HSE12 gives CaNi$_{2}$Ga$_{2}$ (#69) a calculated bandgap of 0.0 eV.

r2SCAN gives Pb$_{3}$Sn$_{2}$STe$_{4}$ (#160) a calculated bandgap of 0.7 eV.

rVV10 gives a free-standing 2D crystal of BeTlSbCl$_{6}$ (#143) (N = 2 layers) a calculated bandgap of 2.4 eV.

HSE06 predicts that the (110) surface of B2CS (I-42d) (8.8 Å film) has a calculated bandgap of 1.6 eV.

PBEsol predicts that Mg2Rh (C2/m) has a calculated bandgap of 0.0 eV.

HSE06 gives the (110) surface of MgSnBi2 (I-42d) (9.5 Å film) a calculated bandgap of 0.7 eV.

LDA gives Sn$_{2}$ZrF$_{8}$ (#12) a calculated bandgap of 3.7 eV.

r²SCAN+SOC predicts that the (110) face of Y$_{5}$Ir$_{4}$In (#123) (thickness t = 7.1 Å) has a calculated bandgap of 0.0 eV.

HSE06 predicts that the (010) surface of Sn5Se6 (C2/m) (6.1 Å film) has a calculated bandgap of 0.0 eV.

vdW-DF2 predicts that the (100) face of Ag$_{2}$Te$_{2}$Se (#12) (thickness t = 10.4 Å) has a calculated bandgap of 0.0 eV.

LDA gives the (110) face of Mn$_{2}$IrSi (#216) (thickness t = 4.1 Å) a calculated bandgap of 0.0 eV.

PBEsol gives SFRO (#87) (remark: doubtful) a calculated bandgap of 0.0 eV.

PBEsol predicts that the (010) face of RuCo$_{5}$Al$_{6}$ (#65) (thickness t = 12.1 Å) has a calculated bandgap of 0.0 eV.

HSE06 gives the (001) surface of Rb5ClI4 (Immm) (12.7 Å film) a calculated bandgap of 4.2 eV.

r2SCAN gives the (100) face of ZrIrSi (#62) (thickness t = 9.8 Å) a calculated bandgap of 0.0 eV. In the lab, bulk ZrIrSi (Pnma) shows a band gap of 0 eV (a metal, no gap).

PBEsol gives the (10$\bar{1}$0) face of ScOsGe (#189) (thickness t = 6.0 Å) a calculated bandgap of 0.0 eV.

r2SCAN gives the (100) face of Co$_{2}$ZrGe$_{2}$ (#139) (thickness t = 5.7 Å) a calculated bandgap of 0.0 eV.

HSE06 predicts that the (010) surface of HfIrAl2 (Cmcm) (9.6 Å film) has a calculated bandgap of 0.0 eV.

r²SCAN+SOC gives VPt$_{4}$ (#87) a calculated bandgap of 0.0 eV.

HSE06 gives a (100)-oriented film of TiMo$_{2}$Al$_{2}$ (roughly 10 angstroms thick, using the ordered phase's crystallographic axes) a calculated bandgap of 0.0 eV.

HSE06+D3 predicts that a free-standing 2D crystal of Li$_{2}$SeI$_{6}$ (#148) (N = 2 layers) has a calculated bandgap of 2.6 eV.

r2SCAN predicts that Pt5LiAg2 (Fmmm) has a calculated bandgap of 0.0 eV.

PBEsol predicts that Sc$_{2}$Pd$_{4}$Zn$_{3}$ (#12) has a calculated bandgap of 0.0 eV.

PBEsol gives the (010) face of TaMn$_{2}$B$_{4}$ (#71) (thickness t = 6.2 Å) a calculated bandgap of 0.0 eV.